Computed values

We ran vdW-DF3-opt1 on TlSe-type GaInTe2 (space group I4/mcm, #140) (at 4 GPa) (remark: without LO-TO splitting) and found that its highest phonon wavenumber at q = 0 (without LO–TO splitting) is 227 cm^-1.
When TiLaN2 (space group R-3m, #166) is calculated with PBEsol, the second-order elastic constant C13 is 150.2 GPa, the second-order elastic constant C33 is 421.1 GPa, the second-order elastic constant C44 is 138.1 GPa, the direction-averaged Drude plasma frequency is 5.282 eV, the bare in-plane plasma frequency ωp,ab is 5.297 eV and the unscreened plasma frequency along c is 5.253 eV.
We ran PBEsol on TaNi3 (space group Fmmm) and found that its cell volume per atom is 12 Å³/atom. Experimentally, TaNi3 (Pmmn) has a volume of 12.34 Å³/atom (diffraction).
We ran r²SCAN on AlHfNb (space group Imma, #74) and found that its lowest zone-centre optic mode frequency (negative when imaginary) is -67.12 cm^-1.
When VS2 (space group P42/mnm, #136) is calculated with r2SCAN+D3(BJ), the cell volume per atom is 17 Å³/atom.
We ran HSE06 on Zr3CuZn2 (space group P4/mmm) (on the lattice of Ti3CuZn2) and found that its electronic DOS in a window of about ±0.2 eV centered on the Fermi energy is 0.582 states/eV per atom.
We ran r²SCAN on MgZnO2 (space group C2/m) (-2% uniaxial strain along [010]) and found that its cell volume per atom is 9 Å³/atom.
When CsCl-type MgO is calculated with AFQMC, the cohesive energy (E_coh) is 4.335 eV atom⁻¹. Experiment gives MgO (Fm-3m) a cohesive energy of 1000 kJ/mol, or 5.182 eV per atom (enthalpy of atomization).